Calculated properties

Task: estimate the DFT-r2SCAN result for Ta-site Mo in rhombohedral Ca2LaTaO6 (R-3, no. 148) (substituted fraction x = 1/7).
Answer: substitution energy 4.17 eV

Task: estimate the DFT-PBEsol result for triclinic Pd2Co3NiSn8 (P1, no. 1).
Answer: density of states within about 0.4 eV of the Fermi level 0.613 states/eV per atom, shear modulus (Hill average) 51.69 GPa, Young's modulus (Hill average) 135.5 GPa, highest zone-centre vibration of the computed cell 238.8 cm⁻¹, energy of mixing from PdNi2Sn4 and PdCo2Sn4 in the C2/m structure -1.481 meV/atom and Poisson's ratio (Hill average) 0.311

Task: estimate the MS2 result for Mg2Sn2GeO8 (C2) (remark: doubtful: it includes the strain energy of another functional's geometry).
Answer: energy of mixing from Mg2Ge3O8 and Mg2Sn3O8 in the C2/m structure 16.16 meV/atom

Q: What does DFT-PBEsol give for RbKBa4Bi2O10 (C2/m)?
A: The transverse speed of sound in a polycrystal is 2.120 km/s and the elastic Debye temperature is 267.2 K.

Task: estimate the DFT-PBEsol result for monoclinic In3Au4Sb3Bi2 (Cm, no. 8).
Answer: density of states within about 0.4 eV of the Fermi level 0.372 states/eV per atom

Task: estimate the MEAM (force field) result for trigonal Pt3Cu2 (P-3m1, no. 164).
Answer: shear modulus (Hill average) 57.66 GPa, Young's modulus (Hill average) 158.5 GPa, elastic constant C11 344.3 GPa, elastic constant C12 193.8 GPa, elastic constant C13 159.3 GPa and elastic constant C33 233.1 GPa

Q: What does DFT-r2SCAN give for the cubic CoAl12 (001) surface (Im-3, no. 204) (3.7 Å slab)?
A: The work function is 4.03 eV.

Task: estimate the DFT-r2SCAN result for a (100)-oriented film of IrZn8 (slab thickness ca. 8 Å, Miller indices {110} in the underlying cubic lattice, Hg substitution at the outermost Zn positions).
Answer: work function 4.24 eV

Q: What does PBEsol+DMFT give for hexagonal RbMo3Se3 (P63/m, no. 176)?
A: The largest lasting moment of a d shell in the paramagnet is 0.052 μB, the largest instantaneous moment of a d shell is 1.709 μB and the mass enhancement of the quasiparticles is 1.087.

Task: estimate the vdW-DF-C09 result for the monoclinic PbAl2TiO6 (001) surface (C2/c, no. 15) (5.5 Å slab) (remark: doubtful: it includes the strain energy of another functional's geometry).
Answer: surface energy 1.08 J/m²

Task: estimate the DFT-PBEsol result for monoclinic Ta2Nb2TiC5 (C2/m, no. 12).
Answer: density of states within about 0.4 eV of the Fermi level 0.319 states/eV per atom

Task: estimate the DFT (LDA) result for a (0001)-oriented film of Fe2Co3 (slab thickness ca. 8 Å, Miller indices {111} in the underlying cubic lattice, Ni substitution at the outermost Co positions).
Answer: density of states within about 0.2 eV of the Fermi level 0.999 states/eV per atom, spin polarisation near the Fermi level -74.64 % and largest spin moment on one atom 2.699 μB

Q: What does DFT-PBEsol give for tetragonal AgAuSn2Sb2 (P-4m2, no. 115)?
A: The density is 8.538 g/cm³, the mean distance to the nearest neighbour is 2.908 Å, the mean distance from Ag to its 8 nearest neighbours is 2.929 Å and the mean distance from Au to its 8 nearest neighbours is 2.905 Å.

Q: What does rev-vdW-DF2 give for Ti-site Nb in cubic Ti2WAl (Fm-3m, no. 225) (substituted fraction x = 1/16) (remark: doubtful: it includes the strain energy of another functional's geometry)?
A: The substitution energy is 0.25 eV.

Q: What does DFT-r2SCAN give for Bi-site Pb in orthorhombic Ba5Sn2Bi (Fmmm, no. 69) (substituted fraction x = 1/4)?
A: The lattice constant a is 12.96 Å, the lattice constant b is 12.96 Å, the lattice constant c is 16.78 Å, the mean distance from the doped site to its 10 nearest neighbours is 3.869 Å and the change in volume per atom is 0.451 %.

Task: estimate the r2SCAN+rVV10 result for the hexagonal CoAl6Ge2 (10-10) surface (P-62m, no. 189) (5.7 Å slab).
Answer: density of states within about 0.2 eV of the Fermi level 0.408 states/eV per atom

Q: What does PBEsol+D3(BJ) give for orthorhombic Hg2MgO3 (Cmc21, no. 36)?
A: The formation energy is -1.18 eV per atom.

Q: What does DFT (LDA) give for MoNi8 (I4/mmm)?
A: The density of states within about 0.4 eV of the Fermi level is 1.272 states/eV per atom.

Q: What does SOGGA11-X give for monoclinic Y2Si2O7 (yttrium pyrosilicate) (P21/m, no. 11)?
A: The calculated widest gap near the Fermi level is 9.081 eV and the calculated gap between filled and empty levels is 9.081 eV.

Q: What does DFT-r2SCAN give for the monoclinic Mg6S5Se (010) surface (C2/m, no. 12) (5.5 Å slab)?
A: The calculated band gap is 1.18 eV.

Task: estimate the DFT-r2SCAN result for the hexagonal Sc2Fe3Al (10-10) surface (P63/mmc, no. 194) (8.6 Å slab) (remark: doubtful).
Answer: work function 3.54 eV

Q: What does r2SCAN+D4 give for neutral H at an interstitial site in orthorhombic Al4N3P (Cmc21, no. 36) (48-atom host supercell)?
A: The net spin moment of the cell is 1 μB and the largest spin moment on one atom is 0.196 μB.

Q: What does DFT-PBEsol give for monoclinic SnBi2As2S7 (Cm, no. 8) (remark: doubtful: the cell and its end members may not have kept one structure)?
A: The energy of mixing from SnBi4S7 and SnAs4S7 in the Cm structure is -7.787 meV/atom.

Q: What does DFT-r2SCAN give for a neutral Te-site vacancy (site 6 of 7) in rhombohedral Cd7ZnSeTe7 (R3m, no. 160) (48-atom host supercell)?
A: The calculated widest gap near the Fermi level is 1.160 eV and the calculated gap between filled and empty levels is 1.160 eV.

Q: What does DFT-HSE06 give for a neutral Sb vacancy in AgIn3Sb2Te2 (P-4m2) (32-atom cell)?
A: The calculated gap between filled and empty levels is 0.000 eV.

Q: What does DFT-PBEsol give for rhombohedral Cu3PtCo4O8 (R-3m, no. 166)?
A: The energy of mixing from PtCoO2 and CuCoO2 in the R-3m structure is 26.64 meV/atom.

Task: estimate the DFT-HSE06 result for Nb substituting for Al in AgAlO2 (Pna21) (1 in 8).
Answer: calculated widest gap near the Fermi level 1.553 eV and calculated gap between filled and empty levels 1.553 eV
Experiment gives AgAlO2 (Pna21) an optical gap of 2.8 eV (give or take 0.1, at an unstated temperature, by diffuse reflectance, on a powder).

Q: What does DFT-PBEsol give for monoclinic Ag5CuAu (P2/m, no. 10) (remark: doubtful: the k-mesh, or the interpolation on it, may be too coarse)?
A: The lattice constant a is 4.892 Å and the lattice constant b is 2.826 Å.

Task: estimate the PBEsol+SOC result for the (110) surface of Pt3Ni (Pmmm) (4.4 Å film).
Answer: net magnetic moment 0.32 μB per atom

Task: estimate the DFT-HSE06 result for the monoclinic Rh2Ga5 (001) surface (C2/c, no. 15) (10.7 Å slab).
Answer: calculated band gap 0.00 eV

Task: estimate the DFT-HSE06 result for Bi2S2Se (Immm).
Answer: volume 30.0 Å³ per atom

Q: What does DFT-r2SCAN give for a neutral Ga-site vacancy in cubic VFeCoGa (F-43m, no. 216) (32-atom host supercell) (remark: doubtful)?
A: The density of states within about 0.4 eV of the Fermi level is 0.685 states/eV per atom, the spin polarisation near the Fermi level is 4.50 %, the net spin moment of the cell is 12 μB and the largest spin moment on one atom is 2.266 μB.